Calculated properties

Q: What does MACE-MPA-0+D3(BJ) (machine-learned potential) give for Rb2CaSnO4 (P2/m)?
A: The volume per atom is 16.1 Å³ per atom.

Q: What does rigid-ion Morse (force field) give for ilmenite ZnSnO3 (+2.4% [0001] uniaxial strain)?
A: The volume per atom is 11.4 Å³ per atom.

Task: estimate the DFT-PBEsol result for AgInSe2 (R-3m) ((11-20) biaxial strain, ε = -0.75%).
Answer: volume per atom 21.5 Å³ per atom
Experiment gives unstrained AgInSe2 (I-42d) a volume of 27.27 Å³/atom (diffraction).

Q: What does DFT-r2SCAN give for RbAu2PS4 (I222)?
A: The volume per atom is 26.5 Å³ per atom.

Q: What does DFT-PBEsol give for SrAl2Te2Se2 (Pnc2)?
A: The volume per atom is 29.0 Å³ per atom.

Task: estimate the HISS result for Ba2IrZnN (P4/mmm) (-1% [110] uniaxial strain).
Answer: volume per atom 25.3 Å³ per atom

Q: What does DFT-r2SCAN give for ScSi2NbO8 (I-4m2)?
A: The volume per atom is 10.4 Å³ per atom.

Task: estimate the OFR2 result for Sc2HfP2 (Immm).
Answer: volume per atom 20.2 Å³ per atom

Q: What does MACE-MPA-0+D3(BJ) (machine-learned potential) give for Ca4N2ClI (P-6m2) (P = 8 GPa)?
A: The volume per atom is 18.3 Å³ per atom.

Q: What does DFT-PBEsol give for LaAuInGe2 (I-4m2)?
A: The volume per atom is 21.7 Å³ per atom.

Task: estimate the HSE03 result for ilmenite-type ZnGeO3 (R-3).
Answer: volume per atom 9.9 Å³ per atom

Q: What does r²SCAN+rVV10 give for HfNiSi4 (C2/m)?
A: The volume per atom is 15.3 Å³ per atom.

Q: What does DFT-HSE06 give for LiSbTe2 (P4mm)?
A: The volume per atom is 29.0 Å³ per atom.

Q: What does DFT-HSE06 give for VPd2Zn (P4/mmm)?
A: The volume per atom is 13.9 Å³ per atom.

Task: estimate the WC result for ScPdCuZn (F-43m).
Answer: volume per atom 14.9 Å³ per atom

Q: What does DFT-PBEsol give for LaZr2Ir2 (I4/mmm)?
A: The volume per atom is 22.2 Å³ per atom.